Computed values

Crystal, Symmetry, System, Theory, Result, experiment
monoclinic Sn4Sm3Pr2, P21/c, -, DFT-r2SCAN, bulk modulus B 60 GPa, -
RuAl2, Fddd, -, DFT-r2SCAN, modulus of rigidity (G) 115 GPa; E-modulus 286 GPa, -
MgTi4Fe3Co2, R-3m, no spin, DFT-r2SCAN, bulk modulus B 185 GPa, -
monoclinic SiTeS, C2/m, -, DFT-r2SCAN, cell volume per atom 33.3 Å3/atom, -
orthorhombic Rh2SrH7, Cmmm, -, DFT-r2SCAN, density 5.66 g/cm3; formation energy ΔEcp relative to the most competing phases 14 meV atom⁻¹; E_coh per atom 3.27 eV per atom; DOS(EF) 0.07 per eV per atom, -
Ti3GeC2, P63/mmc, -, DFT-r2SCAN, modulus of rigidity (G) 139 GPa; E-modulus 334 GPa, "shear modulus = 142 GPa (300 K, ultrasonic pulse echo), Young's modulus = 343 GPa (312 MAX phase)"
tetragonal FeMn2B2 (201), P4/mbm, -, DFT-r2SCAN, work function φ 4.64 eV, -
tetragonal Sn3NiBa, I4mm, -, DFT-r2SCAN, formation enthalpy -0.49 eV per atom, -
tetragonal CdSiSb2, I-42d, -, "HSE06, with r2SCAN's spin-orbit correction", theoretical cell absorber Eg 1.08 eV, -
orthorhombic NbFeBa4O8, Cmmm, -, r2SCAN+U, density 6.20 g/cm3; formation energy ΔEcp relative to the most competing phases -27 meV atom⁻¹, -
tetragonal Sn2TiO6, P42/mnm, -, DFT-HSE06, theoretical band gap Eg 3.54 eV, -
ThCr2Si2-type BaCo2As2, I4/mmm, -, DFT-r2SCAN, maximum atomic magnetic moment μ_max 1.13 μB; spontaneous magnetization 0.00 T; magnitude of the spin polarisation P at the Fermi energy 0.00 %; energy gain of the FM state over the most stable alternative spin configuration -8 meV per magnetic atom, -
K2Ti2O5, C2/m, -, DFT-r2SCAN, formation enthalpy -2.91 eV per atom, -
monoclinic ReNa5O6, C2/m, -, DFT-r2SCAN, formation enthalpy -1.91 eV per atom, -
orthorhombic InTi3O, Cmcm, -, DFT-r2SCAN, modulus of rigidity (G) 65 GPa; E-modulus 169 GPa, -
tetragonal SnNi6Te2, I-4m2, -, DFT-r2SCAN, formation enthalpy -0.08 eV per atom, -